DFT results

Formula	Space group	System	Theory	Result	measured
intermetallic Ba₂Ca₄Sr₃Mg₃	C2/m	-	PET-MAD-S 1.6 (machine-learned potential)	volume 44.1 Å³/atom	-
CdCN2	R-3m	-	DFT-r2SCAN	volume 13.3 Å³/atom	volume = 13.10 Å³/atom (diffraction)
intermetallic Ti₂CuAg₃	P-6m2	+1.5% biaxial strain in the (11-20) plane	EAM (force field)	volume 17.2 Å³/atom	-
Co₂SbAsS₂	P2₁	-	DFT-r2SCAN	calculated band gap 0.76 eV	-